compound & symmetry & functional & result & observed \\
\hline
Cs2KGaH6 & Fm-3m & r2SCAN shifted to the HSE06 gap & n∞ 1.87; high-frequency dielectric constant 3.50; index of refraction at 589 nm 1.93; Abbe number 21; direct absorption onset at α = 1 μm⁻¹ 4.18 eV; computed absorption edge offset above Eg 1.34 eV & - \\
Ra2YBiO6 & Fm-3m & r2SCAN shifted to the HSE06 gap & n∞ 2.04; high-frequency dielectric constant 4.15; index of refraction at 589 nm 2.09; Abbe number 26; direct absorption onset at α = 1 μm⁻¹ 3.95 eV; computed absorption edge offset above Eg 0.38 eV & - \\
C11H11ClFeSi & Cc & r2SCAN+rVV10 shifted to the HSE06 gap & n∞ 1.76; high-frequency dielectric constant 3.09; index of refraction at 589 nm 1.78; Δn (long-wavelength limit) 0.054; birefringence at 589 nm 0.066; Abbe number 41 & - \\
strontium metaborate & Cccm & r2SCAN shifted to the HSE06 gap & n∞ 1.64; high-frequency dielectric constant 2.69; index of refraction at 589 nm 1.65; Δn (long-wavelength limit) 0.019; birefringence at 589 nm 0.018; Abbe number 91 & SrB2O4 (Pbcn): refractive index 1.65 (powder, at 589 nm, middle principal value, grain immersion) \\
NaCo2As3O10 & P-1 & r2SCAN+U shifted to the HSE06 gap & n∞ 1.80; high-frequency dielectric constant 3.24; index of refraction at 589 nm 1.83; Δn (long-wavelength limit) 0.034; birefringence at 589 nm 0.036; Abbe number 36 & - \\
BaLa2Se4 & Pnma & r2SCAN+rVV10 shifted to the HSE06 gap & n∞ 2.51; high-frequency dielectric constant 6.30; index of refraction at 589 nm 2.71; Δn (long-wavelength limit) 0.008; birefringence at 589 nm 0.003; direct absorption onset at α = 1 μm⁻¹ 2.80 eV & - \\
CoAuS2 & R-3m & r2SCAN shifted to the HSE06 gap & n∞ 3.23; high-frequency dielectric constant 10.5; index of refraction at 589 nm 3.67; Δn (long-wavelength limit) 0.117; birefringence at 589 nm 0.126; direct absorption onset at α = 1 μm⁻¹ 2.70 eV & - \\
C14H12Cl2CuN4S2 & P2_1 & r2SCAN+rVV10 shifted to the HSE06 gap & n∞ 1.90; high-frequency dielectric constant 3.59; index of refraction at 589 nm 1.96; Δn (long-wavelength limit) 0.072; birefringence at 589 nm 0.072; direct absorption onset at α = 1 μm⁻¹ 2.82 eV & - \\